Computed values

At the PBEsol level, Ti₂CrIr in P4/mmm, #123 shows a lattice constant a of 4.304 Å and a lattice constant c of 3.005 Å.
According to PBEsol, monoclinic AgCNS has a lattice constant a of 9.179 Å, a lattice constant b of 7.819 Å and a lattice constant c of 7.799 Å. In experiments on it, a = 8.774, b = 7.972, c = 8.182 Å (X-ray diffraction, on the paper's own axes).
At the r2SCAN level, a Sb substitutional on Sn in Ag₅InSn in P4/mmm, #123 (on 1 of 4 sublattice sites) shows a lattice constant a of 4.173 Å, a lattice constant c of 8.130 Å, a mean distance from the doped site to its 8 nearest neighbours of 2.883 Å and a change in volume per atom of 0.261 %.
At the PBEsol level, a thin (110)-oriented layer of dimanganese arsenide (slab thickness of about 8 Å) (remark: doubtful) shows a lattice constant a of 3.861 Å, a lattice constant b of 5.461 Å, a mean distance to the nearest neighbour of 2.332 Å and a height between the outermost atoms of 6.090 Å.
According to r2SCAN, GaAl₅N₄P₂ in P3m1, #156 has a lattice constant a of 3.341 Å and a lattice constant c of 16.52 Å.
According to r2SCAN, Zr substituting for Lu in La2LuScO6 in P-6m2 (1 in 4) has a lattice constant a of 3.785 Å, a lattice constant c of 12.53 Å, a mean distance from the doped site to its 5 nearest neighbours of 2.082 Å and a change in volume per atom of -0.433 %.
According to r2SCAN, a K substitutional on Rb in RbCaH₂F in P4/mmm, #123 (on 1 of 6 sublattice sites) has a lattice constant a of 4.480 Å, a lattice constant c of 4.472 Å, a mean distance from the doped site to its 12 nearest neighbours of 3.149 Å and a change in volume per atom of -0.589 %.
At the r2SCAN level, a Ga substitutional on Au in delta-AuSn in P6₃/mmc, #194 (12.5% Ga-doped) shows a lattice constant a of 4.402 Å, a lattice constant c of 5.514 Å, a mean distance from the doped site to its 8 nearest neighbours of 2.862 Å and a change in volume per atom of 0.416 %.
At the r2SCAN level, Nb₁₃W₃ in Amm2, #38 shows a lattice constant a of 6.523 Å, a lattice constant b of 9.279 Å and a lattice constant c of 9.260 Å.
According to r2SCAN, Mg4Zn3O7 in R-3m has a lattice constant a of 2.993 Å and a lattice constant c of 51.26 Å.
According to r2SCAN, Ga₂NP in Cm, #8 has a lattice constant a of 18.21 Å, a lattice constant b of 3.510 Å and a lattice constant c of 5.781 Å.
At the PBEsol level, Si substituting for Ga in GaBPAs in R3m (under -1.2% of biaxial strain in the (0001) plane (on the ordered crystal's own axes), 1 in 7) shows a lattice constant a of 3.560 Å, a lattice constant c of 17.99 Å, a mean distance from the doped site to its 4 nearest neighbours of 2.268 Å and a change in volume per atom of 0.086 %.
At the r2SCAN level, a Se substitutional on Ge in copper germanium sulfide in Imm2, #44 (on 1 of 5 sublattice sites) shows a lattice constant a of 3.793 Å, a lattice constant b of 11.05 Å, a lattice constant c of 5.336 Å, a mean distance from the doped site to its 4 nearest neighbours of 2.548 Å and a change in volume per atom of 1.848 %.
According to r2SCAN, ZnAlPS in R3m, #160 has a lattice constant a of 3.846 Å and a lattice constant c of 18.77 Å.
At the r2SCAN level, a Co substitutional on vanadium in scheelite-type yttrium orthovanadate (on 1 of 4 sublattice sites) shows a lattice constant a of 5.042 Å, a lattice constant c of 11.17 Å, a mean distance from the doped site to its 4 nearest neighbours of 1.733 Å and a change in volume per atom of 0.239 %.
At the HSE06 level, a Mo substitutional on Ag in 2H-silver aluminate (on 1 of 8 sublattice sites) shows a lattice constant a of 2.891 Å, a lattice constant c of 12.27 Å, a mean distance from the doped site to its 2 nearest neighbours of 2.109 Å and a change in volume per atom of 0.659 %.
At the r2SCAN+rVV10 level, WMoS₂Se₂ in Pmm2, #25 shows a lattice constant a of 3.235 Å, a lattice constant b of 12.79 Å and a lattice constant c of 5.604 Å.
At the r2SCAN level, Sn₂Si₆C₇Ge in R3m, #160 shows a lattice constant a of 3.278 Å and a lattice constant c of 66.00 Å.
At the PBEsol level, Ba2HfTiS6 in P4mm shows a lattice constant a of 6.841 Å, a lattice constant c of 4.924 Å, a density of 4.997 g/cm³, a mean distance to the nearest neighbour of 2.567 Å and a mean distance from Ti to its 6 nearest neighbours of 2.406 Å.
According to r2SCAN, a Ni substitutional on Cu (next to 12 Cu) in AgCu₄ in I4/mmm, #139 (on 1 of 20 sublattice sites) has a lattice constant a of 2.712 Å, a lattice constant c of 17.12 Å, a mean distance from the doped site to its 12 nearest neighbours of 2.543 Å and a change in volume per atom of -0.479 %.
According to r2SCAN, Ga substituting for Al (site 1 of 2) in InAl2BP4 in R3m (1 in 8) has a lattice constant a of 3.787 Å, a lattice constant c of 37.84 Å, a mean distance from the doped site to its 4 nearest neighbours of 2.341 Å and a change in volume per atom of -0.077 %.
According to r2SCAN, TiRh₂Si in I4/mmm, #139 has a lattice constant a of 3.933 Å and a lattice constant c of 7.029 Å.
According to r2SCAN, N substituting for P (5-fold site) in MoP2 in Cmc21 (1 in 24) has a lattice constant a of 3.151 Å, a lattice constant b of 11.11 Å, a lattice constant c of 4.980 Å, a mean distance from the doped site to its nearest neighbour of 1.797 Å and a change in volume per atom of -1.606 %.
At the r2SCAN+rVV10 level, a Sb substitutional on Zr in Tl₂ZrS₃ in P2₁/m, #11 (on 1 of 4 sublattice sites) shows a lattice constant a of 7.923 Å, a lattice constant b of 3.802 Å, a lattice constant c of 10.23 Å, a mean distance from the doped site to its 6 nearest neighbours of 2.623 Å and a change in volume per atom of 0.816 %.
According to r2SCAN, Mg₉Zr₃ZnCu₂₃ in P31m, #157 has a lattice constant a of 8.582 Å and a lattice constant c of 8.033 Å.
According to r2SCAN, a Si substitutional on Al in Sc₄AlN₃ in P6₃/mmc, #194 (25% Si-doped) has a lattice constant a of 3.196 Å, a lattice constant c of 24.62 Å, a mean distance from the doped site to its 12 nearest neighbours of 3.018 Å and a change in volume per atom of -0.978 %.
According to r2SCAN, Sb substituting for Pb (site 3 of 5) in Pb5CdSe3Te3 in Pmm2 (1 in 10) has a lattice constant a of 4.376 Å, a lattice constant b of 6.284 Å, a lattice constant c of 13.49 Å, a mean distance from the doped site to its 6 nearest neighbours of 3.059 Å and a change in volume per atom of -1.160 %.
According to r2SCAN, Zr₃S in I4̄, #82 has a lattice constant a of 10.88 Å, a lattice constant c of 5.266 Å, a density of 6.513 g/cm³, a mean distance to the nearest neighbour of 2.684 Å and a shortest distance between two atoms of 2.667 Å.
According to HSE06, Cd3HgS3Se in Cm has a lattice constant a of 15.56 Å, a lattice constant b of 4.220 Å, a lattice constant c of 7.299 Å, a density of 5.593 g/cm³, a mean distance to the nearest neighbour of 2.564 Å and a β of the conventional cell of 117.9 °.
According to r2SCAN, a Te substitutional on S in Y₄SnN₂S in P6̄m2, #187 (on 1 of 4 sublattice sites) has a lattice constant a of 3.605 Å, a lattice constant c of 14.07 Å, a mean distance from the doped site to its 6 nearest neighbours of 2.919 Å and a change in volume per atom of 2.267 %.
At the r2SCAN level, a Cd substitutional on Sb in RbLi₂SbBr₆ in R3̄, #148 (on 1 of 4 sublattice sites) shows a lattice constant a of 6.901 Å, a lattice constant c of 24.83 Å, a mean distance from the doped site to its 6 nearest neighbours of 2.787 Å and a change in volume per atom of -1.350 %.
At the r2SCAN level, Br substituting for S (3-fold site) in Ag2Cr2SiS6 in C2/m (1 in 18) (remark: not the ground state) shows a lattice constant a of 6.048 Å, a lattice constant b of 10.39 Å, a lattice constant c of 7.186 Å, a mean distance from the doped site to its 3 nearest neighbours of 2.713 Å and a change in volume per atom of 0.590 %.